First-principles data

[r²SCAN] TaNb2Mo3 (Cmmm): mean atomic volume = 16.7 Å³ per atom
[vdW-DF3-opt2] TiN (P-62m, hexagonal): mean atomic volume = 10.4 Å³ per atom; vs experiment: TiN (Fm-3m): volume = 9.51 Å³/atom (diffraction)
[PET-OMat-S (machine-learned potential)] Cu4PtNiLa2 (Pm, monoclinic), m/n superlattice, m = 1, n = 1: mean atomic volume = 19.0 Å³ per atom
[GGA-PBEsol] ordered GaP0.5Sb0.25As0.25 (Pm, monoclinic), m/n superlattice, m = 2, n = 2: mean atomic volume = 22.6 Å³ per atom